Simulation summary

TaTi2 (space group Fd-3m)
functional: PBEsol
density of states within about 0.2 eV of the Fermi energy: 1.829 states/eV per atom
spin polarization near the Fermi level: 5.66 %
G$_H$: 8.91 GPa
Young's modulus E in the Hill approximation: 26.16 GPa
elastic constant C$_{11}$: 170.8 GPa
elastic constant C$_{12}$: 119.5 GPa

Ta-Mn-Cu compound TaMnCu$_6$ (space group P4/mmm, No. 123), same cell size and shape as TaMnNi$_6$
functional: rVV10
density of states within about 0.2 eV of the Fermi energy: 1.016 states/eV per atom
spin polarization near the Fermi level: -32.55 %
largest local magnetic moment (spin contribution): 3.478 μB
orbital magnetic moment of the most magnetic element: 0.013 μB

AgZn5 (space group Cmmm)
functional: LDA (VWN)
density of states within about 0.2 eV of the Fermi energy: 0.298 states/eV per atom

FeCoNi6 (space group Pmm2)
functional: TPSS
density of states within about 0.2 eV of the Fermi energy: 1.082 states/eV per atom
spin polarization near the Fermi level: -70.55 %
largest local magnetic moment (spin contribution): 2.798 μB

YCoIn5 (space group P4/mmm)
functional: SCAN
density of states within about 0.2 eV of the Fermi energy: 0.319 states/eV per atom

Nd2CuO4 (space group I4/mmm)
functional: r2SCAN-L
density of states within about 0.2 eV of the Fermi energy: 0.773 states/eV per atom
spin polarization near the Fermi level: 88.93 %
largest local magnetic moment (spin contribution): 2.699 μB
lab value: ordered moment 1.3 μB (for Nd, 0.4 K, neutron diffraction)

Ta$_3$MoC$_4$ (tantalum molybdenum carbide) (space group I4/mmm, No. 139)
functional: HSE06
density of states within about 0.2 eV of the Fermi energy: 0.323 states/eV per atom

MoReSe$_4$ (molybdenum rhenium selenide), two-dimensional structure
functional: PBEsol
density of states within about 0.2 eV of the Fermi energy: 0.423 states/eV per atom

MgAlBr$_6$ (magnesium aluminum bromide) (space group Fm$\bar{3}$m, No. 225)
functional: AM05
density of states within about 0.2 eV of the Fermi energy: 0.740 states/eV per atom
G$_H$: 11.74 GPa
Young's modulus E in the Hill approximation: 31.18 GPa
elastic constant C$_{11}$: 69.53 GPa
elastic constant C$_{12}$: 10.62 GPa
elastic constant C$_{44}$: 5.62 GPa

Ti-Ag-Al compound TiAgAl$_3$ (space group P3m1, No. 156), P = 20 GPa
functional: LAK
density of states within about 0.2 eV of the Fermi energy: 0.499 states/eV per atom

FeSi (iron monosilicide) (space group P2$_1$/c, No. 14), uniaxially strained by -0.8% along [100]
functional: PBEsol
density of states within about 0.2 eV of the Fermi energy: 0.880 states/eV per atom
spin polarization near the Fermi level: -19.90 %
largest local magnetic moment (spin contribution): 0.796 μB
strain energy per atom: 0.789 meV/atom
axial stress under uniaxial loading (tensile positive): -3.092 GPa

Np-Al compound NpAl$_3$ (space group Pm$\bar{3}$m, No. 221)
functional: LDA (VWN)
remark: not the ground state
density of states within about 0.2 eV of the Fermi energy: 1.967 states/eV per atom
⟨v$_F$⟩: 1.173 10⁵ m/s
spin polarization near the Fermi level: 74.50 %
largest local magnetic moment (spin contribution): 3.326 μB
lab value: ordered moment 1.3 μB (polycrystal, for Np, neutron diffraction and 237Np Mössbauer spectroscopy)

Ti$_2$SnSe$_6$ (titanium tin selenide) (space group P$\bar{3}$1m, No. 162)
functional: r2SCAN+D3(BJ)
density of states within about 0.2 eV of the Fermi energy: 0.209 states/eV per atom

ordered SrSn$_{0.75}$Si$_{0.25}$ (space group Pmm2, No. 25), uniaxially strained by +1.5% along [001]
functional: TM
density of states within about 0.2 eV of the Fermi energy: 0.465 states/eV per atom

NiSi2 (space group Fm-3m), +1.5% biaxial strain in the (001) plane, other dimensions held
functional: r2SCAN
density of states within about 0.2 eV of the Fermi energy: 0.278 states/eV per atom
⟨v$_F$⟩: 6.874 10⁵ m/s
strain energy per atom: 5.689 meV/atom
mean in-plane stress σ$_∥$ (positive = tensile): 4.795 GPa

Ti$_2$FeCoSb$_2$ (titanium iron cobalt antimonide) (space group R3m, No. 160)
functional: LDA
density of states within about 0.2 eV of the Fermi energy: 1.084 states/eV per atom
spin polarization near the Fermi level: -44.47 %
largest local magnetic moment (spin contribution): 0.723 μB

Pt-Cu-Al compound Pt$_2$Cu$_3$Al$_5$ (space group P4/mmm, No. 123), uniaxially strained by +1.2% along [110]
functional: r2SCAN-L
density of states within about 0.2 eV of the Fermi energy: 0.271 states/eV per atom

Co-In compound Co$_7$In (space group Fm$\bar{3}$m, No. 225)
functional: N12-SX
remark: doubtful
density of states within about 0.2 eV of the Fermi energy: 0.162 states/eV per atom

Nb2CoSb (space group P21/m)
functional: HSE06
density of states within about 0.2 eV of the Fermi energy: 0.287 states/eV per atom
spin polarization near the Fermi level: 3.93 %
largest local magnetic moment (spin contribution): 1.841 μB

CoSe2 (space group C2/m), at 6 GPa
functional: HSE06
density of states within about 0.2 eV of the Fermi energy: 0.146 states/eV per atom

CsNaMgPb (space group Ama2), +1.5% uniaxial strain along [001], other dimensions held
functional: r2SCAN+rVV10
remark: doubtful: the average over energy may be far from the value at the Fermi level itself, and can even change the other way
density of states within about 0.2 eV of the Fermi energy: 0.327 states/eV per atom

Ru-Cu compound Ru$_3$Cu (space group Pmm2, No. 25)
functional: r2SCAN
density of states within about 0.2 eV of the Fermi energy: 1.170 states/eV per atom
⟨v$_F$⟩: 2.965 10⁵ m/s

Fe-Pb compound FePb (space group P6/mmm, No. 191), 120° spin configuration
functional: WC
density of states within about 0.2 eV of the Fermi energy: 1.225 states/eV per atom
largest local magnetic moment (spin contribution): 2.228 μB
ΔE vs. the FM-start solution: 218.3 meV per Fe atom

Y-Pd-Au-Zn compound Y$_4$PdAu$_2$Zn (space group R$\bar{3}$m, No. 166)
functional: PBEsol
density of states within about 0.2 eV of the Fermi energy: 0.607 states/eV per atom

Cr-Co compound CrCo$_7$ (space group P$\bar{6}$m2, No. 187)
functional: TM
remark: doubtful
density of states within about 0.2 eV of the Fermi energy: 0.840 states/eV per atom
spin polarization near the Fermi level: -52.41 %
largest local magnetic moment (spin contribution): 2.045 μB

PbGe$_3$ (lead germanide) (space group I$\bar{4}$2d, No. 122), same cell size and shape as SnGe$_3$
functional: TM
density of states within about 0.2 eV of the Fermi energy: 0.051 states/eV per atom

Ni-Pt-Al compound NiPt$_4$Al$_5$ (space group P3m1, No. 156)
functional: r2SCAN
density of states within about 0.2 eV of the Fermi energy: 0.381 states/eV per atom

Ta4Ga3Al (space group Pmm2), +1% uniaxial strain along [001]
functional: r2SCAN
density of states within about 0.2 eV of the Fermi energy: 0.224 states/eV per atom
strain energy per atom: 1.194 meV/atom
axial stress under uniaxial loading (tensile positive): 2.282 GPa

Fe3In (space group Pm-3n)
functional: r2SCAN
density of states within about 0.2 eV of the Fermi energy: 0.622 states/eV per atom
spin polarization near the Fermi level: -35.25 %
largest local magnetic moment (spin contribution): 2.806 μB

Cu$_5$Ge (copper germanide) (space group R32, No. 155)
functional: r2SCAN-L
density of states within about 0.2 eV of the Fermi energy: 0.281 states/eV per atom

Pd-Au-Ga compound PdAu$_3$Ga$_6$ (space group P3m1, No. 156), P = 16 GPa
functional: SCAN
density of states within about 0.2 eV of the Fermi energy: 0.249 states/eV per atom

CeRu2Sb2 (space group I4/mmm)
functional: PBEsol
remark: doubtful
density of states within about 0.2 eV of the Fermi energy: 2.504 states/eV per atom